First-principles data

Within B3LYP, LiH3N3C3Se3Cl (R3m) is found to have a computed lowest direct bandgap of 2.739 eV.
Within r2SCAN, W5Mo (C2/m) (+3.6% biaxial strain in the (100) plane, other dimensions held) is found to have an electronic DOS in a window of about ±0.2 eV centered on the Fermi energy of 0.440 states/eV per atom, an E_strain of 86.24 meV per atom and a mean in-plane normal stress in the tension-positive convention of 22.55 GPa.
NaLiGe2Cl6 (R3) was studied in HSE06, where its CBM effective mass equals 0.88 m0.
Within AM05, Cd2WVN4 (P-6m2) (on the lattice of Cd2WMoN4) is found to have a magnetic moment of 0.06 μ_B/atom.
Within r2SCAN, Cu (Fm-3m) is found to have a volume of 11.5 Å³/atom. In experiments on it, the volume is 11.60 Å³/atom (diffraction).
Within CHGNet 0.3.0 (machine-learned potential), Sr2MnWO6 (P21/c) (+2.4% biaxial strain in the (100) plane) (remark: not the ground state) is found to have a volume of 13.9 Å³/atom. Measurements on unstrained Sr2MnWO6 (P21/c) find a volume of 12.92 Å³/atom (diffraction).
Sb2AlNAs2 (P-3m1) was studied in r2SCAN+D3(BJ), where its electronic DOS in a window of about ±0.2 eV centered on the Fermi energy equals 0.220 states/eV per atom.
Within HSE06, Ti4ZrSiN2 (P-6m2) is found to have an electronic DOS in a window of about ±0.2 eV centered on the Fermi energy of 0.491 states/eV per atom.
β-vanadium pentoxide (P21/m) (+2% biaxial strain in the (001) plane, other dimensions held) was studied in vdW-DF-C09, where its orientationally averaged effective hole mass (harmonic average) equals 2.256 m0.
Within HSE06+D3, GaAlSe2 (P-6m2) (-3% biaxial strain in the (0001) plane) is found to have an E_onset (α = 10 μm⁻¹) of 3.575 eV, a R(589 nm) of 20.65 %, a n at 589 nm of 2.666, an extinction coefficient at 589 nm of 0.000, a n at 193 nm of 2.569 and an extinction coefficient at 193 nm of 2.178.
Within HSE06+D3(BJ), C21H12OTe2 (P2/c) (remark: doubtful: the cells may differ in a second way, such as a distortion that only some of them made, so their differences needn't come from the stated change) is found to have a volume of 11.3 Å³/atom.
Within PBEsol, Ta2NbVO10 (Cm) is found to have an orientationally averaged effective hole mass (harmonic average) of 3.008 m0.